Computed values

BEEF-vdW gives ZrSi2 [Cmcm, no. 63] an atomic volume of 17 Å³ per atom. When ZrSi2 (Cmcm) is measured, the volume is 16.79 Å³/atom (diffraction).
AM05, Reuss's bound, as under hydrostatic pressure predicts that huntite-type GdFe3B4O12 has a bulk modulus of 156 GPa.
HSE06 with spin-orbit coupling predicts that TiMgLa2O6 [P2_1/c, no. 14] (on the r2SCAN structure) has a calculated minimum vertical gap between the valence and conduction bands of 4.92 eV.
rev-vdW-DF2 predicts that fluorite-type LaH2 [Fm-3m, no. 225] has a net magnetization of 0.0 μB/atom.
RPBE gives CsCl-type AgY an a of 3.688 Å. In the lab, it shows a = 3.62 Å (CsCl type, 298 K).
r²SCAN predicts that diamond-cubic Ge [Fd-3m, no. 227] has a polycrystalline shear modulus G of 55.2 GPa, an isotropic Young's modulus of 132 GPa, a Poisson's ratio (polycrystalline average) of 0.193, a single-crystal elastic constant C11 of 126 GPa, a single-crystal elastic constant C12 of 44.1 GPa and a single-crystal elastic constant C13 of 44.1 GPa. When Ge (Fd-3m) is measured, the shear modulus is 54.8 GPa, the Young's modulus is 128 GPa, the Poisson's ratio is 0.207 (isotropic average of measured elastic constants), the C11 is 129.2 GPa (diamond, single crystal) and the C12 is 47.9 GPa (diamond, single crystal).
r2SCAN, corrected for spin-orbit coupling predicts that defect chalcopyrite HgGa2Se4 [I-4] has a calculated energy band gap of 1.3 eV. In experiments on HgGa2Se4 (I-4), the band gap is 1.95 eV (defect chalcopyrite, 298 K).
HSE06 predicts that InYBa2Te5 [Cmc2_1, no. 36] has a calculated minimum vertical gap between the valence and conduction bands of 1.47 eV. When it is measured, the band gap is 1.36 eV (powder, diffuse reflectance).
r2SCANh gives perovskite KCoF3 [Pm-3m] (remark: the highest polar mode's) a TO phonon frequency at Γ of 222 cm^-1.
HSE06 predicts that cubic SnCsCl3 has an atomic volume of 35 Å³ per atom. Experimentally, it has a volume of 33.35 Å³/atom (diffraction).
vdW-DF-cx gives Lu [P6_3/mmc, no. 194] a polycrystalline shear modulus G of 35.5 GPa, an isotropic Young's modulus of 86.1 GPa, a Poisson's ratio (polycrystalline average) of 0.215, a single-crystal elastic constant C11 of 99.0 GPa, a single-crystal elastic constant C12 of 29.3 GPa and a single-crystal elastic constant C13 of 23.6 GPa. When it is measured, the shear modulus is 27.2 GPa (hcp), the Young's modulus is 68.6 GPa (CRC handbook value), the Poisson's ratio is 0.261 (polycrystal, 295 K), the C11 is 86.23 GPa (single crystal, ultrasonic), the C12 is 32 GPa (single crystal, ultrasonic) and the C13 is 27.8 GPa (hcp, single crystal, 198 K).
optB88-vdW gives orthorhombic SiSe2 [Ibam] an a of 5.960 Å, a unit-cell parameter b of 9.606 Å and a cell parameter along the c axis of 5.931 Å. In experiments on SiSe2 (Ibam), a = 6.003 Å (quoted from Pearson's Handbook, on the paper's own axes).
PBE0 predicts that NiLu [Pnma, no. 62] has an atomic volume of 19 Å³ per atom.
B3LYP gives fcc Ca a net magnetization of 0.0 μB/atom.
PBE+D3 predicts that antifluorite Be2B has a ΔEf of 0.1 eV/atom. When it is measured, the formation enthalpy is -16.7 kcal/mol (298 K).
PBE gives WZnO4 [P2/c, no. 13] an atomic volume of 11 Å³ per atom. As measured, it has a volume of 11.03 Å³/atom (diffraction).